DFT results

PtCoO2 (R-3m) by GGA-PBEsol -> V/N 10.1 Å3/atom
MoReS₂Te₂ (P-6m2, #187) by PET-OMat-S (machine-learned potential) (remark: doubtful: it includes the strain energy of another functional's geometry) -> formation enthalpy -0.27 eV atom⁻¹
HfZrSi2O8 (Cmm2) by GGA-PBE -> ρ 6.021 g cm⁻³, mean NN distance 1.853 Å, a-axis length 6.435 Å, lattice parameter b 6.446 Å, c-axis length 6.036 Å, avg. NN distance at the Si site (6 neighbors) 1.849 Å
MgFeTe₂ (P-4m2, #115) by revPBE (remark: not the ground state) -> elastic stiffness coefficient c12 20.48 GPa, elastic stiffness coefficient c13 32.68 GPa, elastic stiffness coefficient c33 48.77 GPa, elastic stiffness coefficient c44 18.35 GPa, maximum local spin moment 3.576 μ_B, Poisson's ratio (Hill) 0.343
Mn₂FePtNi₁₂ (Pmmm, #47) by GGA-PBEsol -> formation enthalpy -0.07 eV atom⁻¹
Co₃NiCu₃Zn (P-6m2, #187), pressure: 4 GPa by RPBE -> total magnetic moment per atom 0.62 Bohr magnetons per atom
SrAl₂HfO₆ (P4/mmm, #123), pressure: 5 GPa by PET-OMAD-S (machine-learned potential) -> V/N 9.7 Å3/atom
germanium(IV) oxide (GeO₂) (P4₃2₁2, #96) by GGA-PBE -> V/N 15.8 Å3/atom; vs measured: GeO2 (P42/mnm): volume = 9.22 Å³/atom (diffraction)
Zr₅Al₂C₃ (R-3m, #166) by GGA-PBEsol -> density of states N(E) averaged over approximately EF ± 0.2 eV 0.309 states/eV per atom, G_Hill 105.0 GPa, Young's modulus (Voigt–Reuss–Hill average) 253.1 GPa, elastic stiffness coefficient c11 303.2 GPa, elastic stiffness coefficient c12 73.98 GPa, elastic stiffness coefficient c13 72.55 GPa
BiCl3, sheet, on the lattice of YCl3 by HSE06 -> theoretical min. direct gap 4.479 eV
Ge₅C₃ (R3m, #160), pressure: 2 GPa by GFN1-xTB (tight binding) (remark: doubtful: it relaxed to a cell whose proportions differ from the given one's by over 8%) -> V/N 14.7 Å3/atom
hafnium(IV) silicate (HfSiO₄) (P2, #3) by MACE-MPA-0 (machine-learned potential) -> formation enthalpy -3.18 eV atom⁻¹; vs measured: HfSiO4 (hafnon (zircon structure), I41/amd): formation enthalpy = -2050.6 kJ/mol (298 K, drop solution calorimetry)
Ga₂Al₄As₃Sb₃ (Cm, #8), applied [100]–[010] shear of +6.75% by BLYP -> energy difference ΔE with respect to the unstrained lattice 15.58 meV atom⁻¹, shear stress τ 2.626 GPa
CaCdO₂ (P4/mmm, #123) by GGA-PBEsol -> V/N 13.2 Å3/atom
CsCl-type TiRu by WC -> V/N 14.3 Å3/atom; vs measured: volume = 14.47 Å³/atom (diffraction)
Mg5Zn3S8 (R3m) by MACE-MPA-0 (machine-learned potential) -> formation enthalpy -1.02 eV atom⁻¹
PbO, sheet, +0.5% uniaxial strain along a shortest lattice vector by rev-vdW-DF2 -> E_vac − E_CBM 2.12 eV
CoZnO2 (Cm), -0.75% biaxial strain in the (001) plane by GGA-PBEsol -> V/N 11.3 Å3/atom
spinel iron thiochromite (Fd-3m, #227) by GGA-PBEsol -> total magnetic moment per atom 0.29 Bohr magnetons per atom; vs measured: saturation moment per atom = 0.227 μB (spinel)
3C-SiC (F-43m), +1.2% shear strain between [001] and [110] by GGA-PBEsol -> hole conductivity effective mass (directional harmonic mean) 0.515 m₀, energy difference ΔE with respect to the unstrained lattice 1.133 meV atom⁻¹, shear stress τ 2.926 GPa; vs measured: unstrained SiC (3C, F-43m): hole mass = 0.45 m_e
RbKCa₂F₆ (Fm-3m, #225), +1% uniaxial deformation along [001] by PET-OMat-S (machine-learned potential) -> V/N 18.3 Å3/atom
MoFe₂Al (I4/mmm, #139) by LDA (VWN) -> theoretical band gap 0.00 eV
ordered Zr₀.₅Ti₀.₅Se₂ (P-4m2, #115), pressure: 0.5 GPa by GGA-PBE -> V/N 22.9 Å3/atom; vs measured: Zr0.5Ti0.5Se2 (P2/m) at ambient pressure: volume = 23.13 Å³/atom (diffraction)
ordered CoGe₀.₂₅Si₀.₇₅ (R3, #146) by GGA-PBEsol -> formation enthalpy -0.59 eV atom⁻¹
Pb2ZrTiO6 (P4mm), +1.2% biaxial strain in the (001) plane by CHGNet 0.3.0 (machine-learned potential) (remark: doubtful: it relaxed to a cell whose proportions differ from the given one's by over 8%) -> energy difference ΔE with respect to the unstrained lattice 1.884 meV atom⁻¹, mean in-plane stress σ∥ (positive = tensile) 1.305 GPa
ordered Hf₀.₂₅Ti₀.₇₅O₂ (P2/m, #10), (100) plane strained biaxially by -1% by GFN1-xTB (tight binding) -> CBM effective mass 1.41 m₀
scandium monotelluride (ScTe) (P6₃/mmc, #194), -1.5% uniaxial deformation along [11-20] by PET-OMAD-S (machine-learned potential) -> V/N 24.2 Å3/atom; vs measured: unstrained ScTe (P63/mmc): volume = 24.71 Å³/atom (293 K, diffraction)
ordered Sc₀.₆In₀.₄N (I4/mmm, #139), (001) plane strained biaxially by +1.5%, remaining dimensions unchanged by r2SCAN+D3(BJ) -> frequency of the lowest Γ-point optical mode (negative values denote imaginary frequencies) 109.3 1/cm
MgNi₂O₄ (Fd-3m, #227), ferromagnetic order by LDA -> total magnetic moment per atom 0.28 Bohr magnetons per atom
W2MoSi6 (C222) by optB88-vdW -> V/N 13.8 Å3/atom
Mo₃InTe₃ (P6₃/m, #176) by r²SCAN -> frequency of the lowest Γ-point optical mode (negative values denote imaginary frequencies) 23.55 1/cm
tin(II) oxide (SnO), isolated sheet by GGA-PBEsol -> E_vac − E_CBM 2.52 eV